## monoclinic LiN₃ (No. 12)
r²SCAN+rVV10 results
K_0: 43 GPa
experimental value: bulk modulus = 19.1 GPa (equation of state)

## rhodochrosite (MnCO₃) (No. 167)
HSE06+D3, Reuss's bound, as under hydrostatic pressure results
remark: D3 may have made this false
K_0: 110 GPa
experimental value: bulk modulus = 107 GPa

## orthorhombic BaZnF₄ (No. 36)
BEEF-vdW, Reuss's bound, as under hydrostatic pressure results
K_0: 50 GPa

## rock-salt NaF
rev-vdW-DF2 results
K_0: 48 GPa
experimental value: bulk modulus = 46.5 GPa (ultrasonic)

## α-WB
PET-MAD, Reuss's bound at 300 K, on a structure that the potential relaxed and DFT didn't results
K_0: 275 GPa
experimental value: bulk modulus = 381 GPa (powder, radial X-ray diffraction in a diamond anvil cell to 36 GPa)

## hexagonal SrIn₂As₂ (No. 194)
r²SCAN0 results
K_0: 54 GPa

## cubic BAs (F-43m)
HSEsol results
K_0: 151 GPa
experimental value: bulk modulus = 148 GPa (cubic)

## NaNO2 (Imm2)
HSEsol results
K_0: 28 GPa
experimental value: bulk modulus = 21.9 GPa (single crystal, diamond-anvil single-crystal XRD)

## hexagonal CsTi₃Bi₅ (No. 191)
MS2, Reuss's bound, as under hydrostatic pressure results
K_0: 17 GPa

## V2AlC MAX phase (P63/mmc)
vdW-DF2 results
K_0: 154 GPa
experimental value: bulk modulus = 201 GPa (MAX phase)

## α-As₂Te₃ (No. 12)
r²SCAN+rVV10, Reuss's bound, as under hydrostatic pressure results
K_0: 23 GPa
experimental value: bulk modulus = 24 GPa (powder, high-pressure X-ray diffraction)

## rock-salt BaS (Fm-3m)
revPBE+D3 results
K_0: 43 GPa
experimental value: bulk modulus = 55.6 GPa

## scheelite-type ZrGeO₄
RPBE, Reuss's bound, as under hydrostatic pressure results
K_0: 178 GPa
experimental value: bulk modulus = 238 GPa (high-pressure angle-dispersive powder X-ray diffraction)

## mullite-type Bi₂Ga₄O₉
r²SCAN+rVV10 results
K_0: 108 GPa
experimental value: bulk modulus = 102 GPa (synchrotron powder XRD in diamond anvil cell)

## tetragonal GdVO₄ (No. 141)
vdW-DF-cx results
K_0: 131 GPa
experimental value: bulk modulus = 114.6 GPa (powder, ultrasonic measurements)

## periclase (MgO)
PET-OMat, Reuss's bound at 300 K, on a structure that the potential relaxed and DFT didn't results
K_0: 141 GPa
experimental value: bulk modulus = 160 GPa (cubic)

## zinc-blende CuI
r²SCAN+D4 results
K_0: 46 GPa
experimental value: bulk modulus = 36.6 GPa (powder, high-pressure neutron diffraction)

## monoclinic LaPO₄ (No. 14)
r²SCAN0 results
K_0: 121 GPa
experimental value: bulk modulus = 117 GPa (polycrystal)

## 1T-TiSe₂
PBE0 results
K_0: 18 GPa

## orthorhombic Ba₄Ru₃O₁₀ (No. 64)
BLYP results
K_0: 89 GPa
experimental value: bulk modulus = 113.3 GPa (X-ray diffraction to 5.4 GPa)

## chalcopyrite ZnGeAs₂ (No. 122)
r²SCAN0 results
K_0: 76 GPa

## hcp Ho
rVV10 results
K_0: 45 GPa
experimental value: bulk modulus = 39.6 GPa

## monoclinic B₄C (No. 8)
HSEsol results
K_0: 256 GPa
experimental value: B4C (R-3m): bulk modulus = 255 GPa

## cubic AlP
PBE+D3 results
K_0: 88 GPa
experimental value: bulk modulus = 95 GPa